Within DFT-r2SCAN, CdSnAsP (Ama2) (C2 chemical order, 58% hetero-pairs) is found to have a formation enthalpy of -0.16 eV per atom.

Within rVV10, C6H12N2Te4Sn (C2/c) is found to have a formation enthalpy of 0.01 eV per atom.

La2AgPtGa4Al8 (I4/mmm) was studied in DFT-r2SCAN, where its formation enthalpy equals -0.59 eV per atom.

Within DFT-HSE06, NiSe2 (Pbca) (remark: doubtful: it includes the strain energy of another functional's geometry) is found to have a formation enthalpy of -0.20 eV per atom. In the lab, NiSe2 (Pa-3) shows a formation enthalpy of -109 kJ/mol (give or take 0.044, at 298 K).